Au2 Ba1 In1 Zn1 (I4̄m2, no. 119) by DFT-PBEsol -> ρ(300 K) 27 μΩ-cm
GaAlAsSb (Pmm2), -0.5% biaxial strain in the (001) plane by DFT-r2SCAN -> minimum optical phonon frequency ω_min at the Γ point (imaginary modes negative) 70.17 cm-1, mean phonon thermal conductivity κph at a temperature of 300 K 38.55 W/mK, isotopically pure lattice thermal conductivity κ_pure at room temperature, averaged over x, y and z 39.26 W/mK
Cd1 K2 P2 Rb2 (R3̄m, no. 166) by DFT-PBEsol -> ΔHf -0.3 eV/atom
MnCo2Ge (Fm-3m), at 5 GPa by DFT-r2SCAN -> lattice constant a 5.643 Å, ρ_calc 9.072 g/cm3, avg. NN distance rNN 2.443 Å, d_min(Ge–first shell) 2.443 Å, longest Ge bond length in the first coordination shell 2.443 Å, dilatation ΔV/V -2.212 %; vs lab value: MnCo2Ge (Fm-3m) at ambient pressure: a = 5.748 Å (300 K, synchrotron anomalous X-ray powder diffraction)
LaLuO3 (P-6m2) by PET-OMat-S+D3(BJ) (machine-learned potential) (remark: without LO-TO splitting) -> highest Γ-point phonon frequency 619 cm-1
Bi1 Cd1 Cl1 O2 (P2₁/m, no. 11) by DFT-PBEsol -> ΔHf -1.2 eV/atom
CsCl-type CaO by HSE12s -> theoretical min. direct gap 5.207 eV; vs lab value: CaO (phase not stated): smallest direct gap 6.93 eV (85 K, from exciton states)
ordered In₀.₄Ga₀.₆As₀.₈Sb₀.₂ (R3m, no. 160) by DFT-PBEsol (remark: without LO-TO splitting) -> highest Γ-point phonon frequency 249 cm-1